r2SCAN+rVV10 predicts that orthorhombic Cs₂Al₂As₂O₇ (Imm2) has a volume of 18.5 Å³ per atom.

r2SCAN predicts that Ca2BN (Pnma) has a volume of 19.1 Å³ per atom.

r2SCAN+U gives MgMn2(PO4)2 (P-1) a volume of 12.1 Å³ per atom.

PBEsol gives tetragonal Pr₅Os₂Ag (I4/mcm) a volume of 26.6 Å³ per atom.

PBEsol gives hexagonal Zr₂CAs (P6₃/mmc) a volume of 16.0 Å³ per atom.

r2SCAN predicts that MAX-phase V₂GaN has a volume of 11.7 Å³ per atom.

vdW-DF-cx gives monoclinic RhBiSb (P2₁/c) a volume of 23.1 Å³ per atom.

Measurements on GaNbO4 (C2) find a volume of 12.59 Å³/atom (diffraction). r2SCAN gives monoclinic GaNbO₄ (gallium niobate) (C2/m) a volume of 12.4 Å³ per atom.

Measurements on Pb2PtO4 (Pbam) find a volume of 16.30 Å³/atom (diffraction). HSE06 predicts that tetragonal Pb₂PtO₄ (P4₂/mbc) has a volume of 16.7 Å³ per atom.

r2SCAN gives orthorhombic Al₄SnO₇ (Pmn2₁) a volume of 13.5 Å³ per atom.

HSE06 gives monoclinic BaMg₂S₃ (C2/m) a volume of 22.4 Å³ per atom.

When MgS (Fm-3m) is measured, the volume is 17.61 Å³/atom (diffraction). r2SCAN+rVV10 gives niningerite (magnesium sulfide) a volume of 17.5 Å³ per atom.

r2SCAN gives triclinic Al₄SiO₈ (P1̄) a volume of 9.7 Å³ per atom.

Measurements on CaAl2O4 (P21/c) find a volume of 12.73 Å³/atom (diffraction). r2SCAN gives monoclinic CaAl₂O₄ (monocalcium aluminate) (P2₁/m) a volume of 10.3 Å³ per atom.

r2SCAN predicts that orthorhombic SrMg₅Al₂ (Immm) has a volume of 25.2 Å³ per atom.

When RuTe2 (Pa-3) is measured, the volume is 21.75 Å³/atom (diffraction). r2SCAN gives pyrite-type ruthenium ditelluride a volume of 22.2 Å³ per atom.